DFT results

When ordered MgTiIrIn0.5Al0.5 (space group P-4m2) (ε_biax = -0.5% in the (001) plane) is calculated with DFT (PBEsol), the harmonic average of the effective mass of holes over crystal directions is 0.683 mₑ, the median optical transition energy is 2.365 eV, the strain energy is 0.340 meV atom⁻¹ and the mean in-plane stress σ_∥ (positive = tensile) is -0.634 GPa.
When MgPbF4 (space group Cmcm) is calculated with HSE06 hybrid DFT, the calculated E_gap is 6.61 eV.
When GaSb4P2As3 (space group R3m) is calculated with SCAN+rVV10 (remark: doubtful: it includes the strain energy of another functional's geometry), the formation energy is 0.16 eV per atom.
When SnSi5 (space group P2/c) is calculated with optB88-vdW, the electron effective mass m* is 0.27 mₑ.
When Mg4SSe3 (space group Pmm2) is calculated with TASK (remark: doubtful), the electron effective mass m* is 0.33 mₑ.
When WSnO5 (space group C2) (uniaxial strain ε = +3% along [010]) is calculated with MS2, the calculated lowest direct bandgap is 2.684 eV.
When Pd2Ni3Co3 (space group Pmmm) is calculated with EAM (force field), the G_VRH is 56.12 GPa, the E_VRH is 151.1 GPa, the Poisson's ratio (Hill) is 0.346, the speed of sound (longitudinal, polycrystalline) is 4.970 km s⁻¹, the transverse sound velocity v_t of the polycrystalline aggregate is 2.409 km s⁻¹ and the Debye temperature from elastic constants is 350.7 K.
We ran HSE06 hybrid DFT on Bi6S2Te7 (space group C2/m) and found that its calculated E_gap is 0.98 eV.
We ran PET-OMat-S (machine-learned potential) on Ni2CoAuSe8 (space group C2/m) and found that its G_VRH is 20.01 GPa, its E_VRH is 51.91 GPa, its Poisson's ratio (Hill) is 0.297, its speed of sound (longitudinal, polycrystalline) is 3.105 km s⁻¹, its transverse sound velocity v_t of the polycrystalline aggregate is 1.667 km s⁻¹ and its Debye temperature from elastic constants is 206.5 K.
We ran r²SCAN+rVV10 on AgK5O2Se (space group P4/mmm) ([001] axis strained by +2%, remaining dimensions unchanged) (remark: doubtful) and found that its electron effective mass m* is 1.15 mₑ.
We ran HSE06 hybrid DFT on K2InGaTe4 (space group I-4) (I-4 order with 100% unlike pairs) and found that its average volume per atom is 39.2 Å3/atom.
When ordered Cd0.2Zn0.8O (space group Immm) is calculated with r2SCAN meta-GGA, the calculated lowest direct bandgap is 0.938 eV.
When SrCuO2 (space group Cmcm) (at 10 GPa) is calculated with r2SCAN meta-GGA, the cell parameter a is 3.388 angstrom, the b lattice parameter is 16.02 angstrom, the cell length c is 3.853 angstrom, the density ρ is 5.816 g/cm3, the avg. NN distance r_NN is 2.015 angstrom and the distance from copper to the closest atom in its first coordination shell is 1.872 angstrom. When SrCuO2 (Cmcm) at ambient pressure is measured, the density is 5.32 g/cm³ (single crystal, X-ray density). When SrCuO2 (orthorhombic, zigzag Cu-O chains, Cmcm) is measured, a = 3.574, b = 16.332, c = 3.911 Å (powder X-ray diffraction, on the paper's own axes).
When VRh (space group P4/mmm) (at 9 GPa) is calculated with WC, the average DOS within approximately ±0.2 eV of the Fermi level is 1.055 states/eV per atom and the average v_F is 4.520 10⁵ m/s.
When cubic perovskite NbKO3 ([001] axis strained by +3%, remaining dimensions unchanged) is calculated with vdW-DF-C09, the calculated lowest direct bandgap is 2.010 eV.
When Mg2RuGa (space group P63/mmc) is calculated with HSE06 hybrid DFT, the calculated E_gap is 0.00 eV.
We ran DFT (PBEsol) on CrCsS2 (space group Immm) (AFM, alternating (001) planes) and found that its average volume per atom is 27.2 Å3/atom.
When Ti5Ir3Ga2 (space group P3m1) is calculated with HSE06 hybrid DFT, the average DOS within approximately ±0.2 eV of the Fermi level is 0.664 states/eV per atom.
We ran LAK on ordered V3Al0.5Ga0.5 (space group Amm2) and found that its average DOS within approximately ±0.2 eV of the Fermi level is 0.602 states/eV per atom.
We ran DFT-LDA on Au5Mn2 (space group C2/m) (ISPIN = 1) and found that its average volume per atom is 15.5 Å3/atom. Experiment gives Au5Mn2 (C2/m) a volume of 16.67 Å³/atom (diffraction).
We ran HSE06 hybrid DFT on Mg2SrSb2O8 (space group R-3) (ε_biax = +2.25% in the (0001) plane) and found that its out-of-plane strain ε_⊥ for the (0001) orientation is -2.904 %.
We ran DFT (PBEsol) on Fe5Tl (space group P4/mmm) (remark: doubtful) and found that its magnetic moment is 1.93 μ_B/atom.
When In3ZnAu2 (space group Pn-3m) (constrained to the Au2Al3Zn lattice) is calculated with MACE-MPA-0 (machine-learned potential), the incompressibility is 209 GPa.
We ran r2SCAN meta-GGA on Cu2PdTe6 (space group P-31m) (ε_biax = +1.5% in the (0001) plane) and found that its cell parameter a is 7.083 angstrom, its cell length c is 5.062 angstrom, its density ρ is 7.544 g/cm3, its avg. NN distance r_NN is 2.719 angstrom, its distance from copper to the closest atom in its first coordination shell is 2.727 angstrom and its longest Cu–neighbour distance in the first coordination sphere is 2.727 angstrom.
We ran DFT (PBEsol) on AlNi12Si3 (space group P4/mmm) (uniaxial strain ε = +1.5% along [001]) and found that its average DOS within approximately ±0.4 eV of the Fermi level is 0.799 states/eV per atom, its strain energy is 1.481 meV atom⁻¹ and its σ (uniaxial, tension positive) is 3.181 GPa.
When GaHg2AgSe2S2 (space group P1) is calculated with TM (remark: doubtful: it includes the strain energy of another functional's geometry), the formation energy is -0.27 eV per atom.
When Zn2ScCaGe2 (space group P-3m1) (constrained to the CaScCu2Ge2 lattice) is calculated with DFT (PBEsol), the average DOS within approximately ±0.2 eV of the Fermi level is 0.370 states/eV per atom.
We ran MACE-MPA-0 (machine-learned potential) on Bi2MgO6 (space group P-42_1m) and found that its G_VRH is 45.09 GPa, its E_VRH is 118.7 GPa, its energy relative to the P42/mnm ordering is 79.95 meV atom⁻¹, its Poisson's ratio (Hill) is 0.317, its speed of sound (longitudinal, polycrystalline) is 4.836 km s⁻¹ and its transverse sound velocity v_t of the polycrystalline aggregate is 2.505 km s⁻¹.
When MgHg3S4 (space group P-43m) is calculated with DFT (PBEsol), the electron effective mass m* is 0.05 mₑ.
We ran r2SCAN meta-GGA on Al4Cu2AsPSe4 (space group C222) and found that its formation energy is -0.73 eV per atom.
We ran LAK on ZrAgSi2 (space group P4/nmm) (remark: doubtful: it includes the strain energy of another functional's geometry) and found that its formation energy is -0.19 eV per atom.
When Al2NiPt (space group Pm-3m) is calculated with PET-OMat-S (machine-learned potential), the formation energy is -0.80 eV per atom.